tetragonal ZnSO4 [I-4]; r²SCAN, at 300 K with vibrations; volume at 300 K with vibrations by r2SCAN 15.14 Å³ per atom; vs measured: ZnSO4 (Pnma): volume = 11.48 Å³/atom (diffraction)
LiNbO3-type ZnSnO3 [R3c]; r²SCAN, at 300 K with vibrations; volume at 300 K with vibrations by r2SCAN 11.36 Å³ per atom
rhombohedral Li4AgF5 [R-3m]; r²SCAN, at 300 K with vibrations; volume at 300 K with vibrations by r2SCAN 9.50 Å³ per atom
cubic AlN [F-43m]; r²SCAN+rVV10, at 300 K with vibrations; volume at 300 K with vibrations by r2SCAN 10.49 Å³ per atom; vs measured: AlN (P63mc): volume = 10.43 Å³/atom (diffraction)
hexagonal Eu2IrGa3 [P6_3/mmc]; r²SCAN, at 300 K with vibrations; volume at 300 K with vibrations by r2SCAN 20.10 Å³ per atom; vs measured: volume = 20.23 Å³/atom (293 K, diffraction)
SrBi2O6 [P-31m]; r²SCAN, at 300 K with vibrations; volume at 300 K with vibrations by r2SCAN 16.19 Å³ per atom; vs measured: volume = 15.77 Å³/atom (diffraction)
cubic Pt2Sc2O7 [Fd-3m]; r²SCAN, at 300 K with vibrations; volume at 300 K with vibrations by r2SCAN 11.01 Å³ per atom
triclinic ordered CaZr0.5Ti0.5SiO5 [P-1]; r²SCAN, at 300 K with vibrations; volume at 300 K with vibrations by r2SCAN 12.24 Å³ per atom
cubic Mn3Co8Si5 [Pm-3m]; r²SCAN, at 300 K with vibrations; volume at 300 K with vibrations by r2SCAN 10.92 Å³ per atom
perovskite SrBiO3; r²SCAN, at 300 K with vibrations; volume at 300 K with vibrations by r2SCAN 15.68 Å³ per atom; vs measured: volume = 15.38 Å³/atom (diffraction)
monoclinic CuAlTeSe [Cc]; r²SCAN+rVV10, at 300 K with vibrations; volume at 300 K with vibrations by r2SCAN 24.29 Å³ per atom
orthorhombic Y2GeP [Cmcm]; r²SCAN, at 300 K with vibrations; volume at 300 K with vibrations by r2SCAN 23.22 Å³ per atom
tetragonal Fe7Ga [I4/mmm]; r²SCAN, at 300 K with vibrations; volume at 300 K with vibrations by r2SCAN 12.03 Å³ per atom
YZr4N4 [I4/m]; r²SCAN, at 300 K with vibrations; volume at 300 K with vibrations by r2SCAN 14.13 Å³ per atom
Pb2TeSe [R-3m]; r²SCAN, at 300 K with vibrations; volume at 300 K with vibrations by r2SCAN 32.85 Å³ per atom
CaBO2(OH) [P21/c]; r²SCAN, at 300 K with vibrations; volume at 300 K with vibrations by r2SCAN 10.70 Å³ per atom; vs measured: volume = 10.61 Å³/atom (diffraction)